Q: What does SevenNet-l3i5 (machine-learned potential) give for MnCoNi6 (Pmm2) (+1.5% uniaxial strain along [001], other dimensions held)?
A: The energy relative to the unstrained structure is 2.303 meV/atom and the uniaxial stress (tension positive) is 4.440 GPa.

Task: estimate the GGA-PBEsol result for silver vanadium trioxide (#12) (remark: doubtful: two programs disagree under PBEsol).
Answer: reflectance at 589 nm 28.88 %, real part of the complex refractive index at 589 nm 3.228 and k (193 nm) 1.296

Task: estimate the PBEsol+DMFT result for MoGa (I41/amd) (on the lattice of CrGa).
Answer: max. long-lived d moment (PM state) 0.153 μ_B, largest instantaneous d-shell magnetic moment 1.771 μ_B and quasiparticle mass enhancement 1/Z 1.157

Q: What does LDA give for TiNb3S8 (P-3m1)?
A: The heat of formation is -1.3 eV atom⁻¹.

Task: estimate the rVV10 result for C7H6N4Se3 (P-1).
Answer: lowest zone-center optical phonon frequency (negative if imaginary) 23.03 1/cm

Task: estimate the GGA-PBEsol result for Ni3PtCo4 (#12) (-2.25% biaxial strain parallel to (100), zero out-of-plane strain) (remark: doubtful).
Answer: energy relative to the unstrained structure 24.26 meV/atom

Q: What does TM give for plutonium antimonide (#123)?
A: The V/N is 25 A^3/atom.
Experimentally, PuSb (Fm-3m) has a volume of 30.39 Å³/atom (diffraction).

Q: What does TM give for BaY2Se3 (P-3m1) (P-3m1 order)?
A: The density of states within about 0.4 eV of the Fermi energy is 0.407 states/eV per atom.

Q: What does GGA-PBEsol give for Hg5PbS4Se2 (#156) (in the PbCd5S4Se2 lattice)?
A: The computed bandgap energy is 0.0 eV.

Q: What does PET-OMat-S (machine-learned potential) give for ZrNb2Ti3Ge2Si (Amm2) (+2.4% biaxial strain in the (010) plane)?
A: The V/N is 17 A^3/atom.

Task: estimate the GGA-PBEsol result for Rh2SiAs (Pmc21).
Answer: density of states within about 0.2 eV of the Fermi energy 0.182 states/eV per atom

Q: What does GGA-PBEsol give for Sn2TaPb3O9 (#164)?
A: The heat of formation is -1.7 eV atom⁻¹.

Task: estimate the r²SCAN result for ScRuZn5 (P4/mmm) (+2.4% biaxial strain in the (001) plane).
Answer: density of states within about 0.2 eV of the Fermi energy 0.583 states/eV per atom, energy relative to the unstrained structure 4.160 meV/atom and mean in-plane stress (negative in compression) 1.580 GPa

Q: What does HSE06 give for CoCaSb2 (#129) (under 6 GPa)?
A: The computed bandgap energy is 0.0 eV.

Task: estimate the MS0 result for Sb4MnSe8 (R-3m).
Answer: net magnetic moment μ 0.3 μB per atom

Q: What does rev-vdW-DF2 give for TaHf2S2Se4 (#156)?
A: The V/N is 23 A^3/atom.

Q: What does r2SCAN+rVV10 give for dithiobiurea (#14)?
A: The heat of formation is 0.0 eV atom⁻¹.

Task: estimate the r²SCAN result for Zr2FePd (P4/mmm) (spins parallel).
Answer: density of states within about 0.4 eV of the Fermi energy 0.807 states/eV per atom, spin polarization near the Fermi level -0.91 % and maximum atom-resolved spin moment 1.999 μ_B

Task: estimate the vdW-DF-C09 result for BiLaO2 (#166).
Answer: V/N 21 A^3/atom

Q: What does HSE06 give for Sn2Cu2Ca (#63)?
A: The computed bandgap energy is 0.0 eV.

Task: estimate the GGA-PBEsol result for GaTlLi2Se4 (#121).
Answer: heat of formation -0.7 eV atom⁻¹

Task: estimate the GGA-PBEsol result for ordered Mg0.875Zn0.125 (#187).
Answer: V/N 21 A^3/atom

Task: estimate the GGA-PBEsol result for NiRh4Sr2P3 (#115) ((100) in-plane biaxial strain of +2%).
Answer: V/N 17 A^3/atom

Q: What does r2SCAN+D3(BJ) give for gold trichloride (#14) (remark: doubtful: it includes the strain energy of another functional's geometry)?
A: The heat of formation is -0.4 eV atom⁻¹.
Experimentally, it has a formation enthalpy of -118.4 kJ/mol (298 K).

Task: estimate the LDA result for GaU (#65) (unrelaxed symmetry: Cmcm).
Answer: spin polarization near the Fermi level 2.33 %

Q: What does LDA give for Pb3SnSe3Te (Amm2) (-2% biaxial strain in the (001) plane)?
A: The V/N is 27 A^3/atom.

Q: What does HSE06 give for Co4Fe4SiGe3 (#2) (remark: doubtful: it includes the strain energy of another functional's geometry)?
A: The relative energy E_rel (reference: Pm ordering) is -8.365 meV/atom.

Q: What does GGA-PBEsol give for PuAg2Cl6 (#12)?
A: The maximum atom-resolved spin moment is 4.013 μ_B.

Task: estimate the r²SCAN result for Ga3InFe2Se8 (#5) (AFM, alternating (001) planes) (remark: doubtful: it includes the strain energy of another functional's geometry).
Answer: E − EFM (reference started ferromagnetic) 0.07 meV per Fe atom

Task: estimate the GGA-PBEsol result for Cu2GdGe2 (#139).
Answer: net magnetic moment μ 1.4 μB per atom

Task: estimate the r²SCAN result for hexagonal close-packed platinum.
Answer: ρ 20.96 g/cm³, mean nearest-neighbor separation 2.738 Å, unit cell dimension a 2.738 Å, c-axis length 4.761 Å and mean bond length between the Pt site and its 12 nearest neighbours 2.798 Å
Experiment gives Pt (native platinum, Fm-3m) a density of 21.45 g/cm³.

Task: estimate the HSE06 result for tetragonal CaTiO3 (I4/mcm) (-1.5% uniaxial strain along [001]).
Answer: computed bandgap energy 3.8 eV
When unstrained CaTiO3 (perovskite, Pnma) is measured, the band gap is 3.49 eV (commercial sample).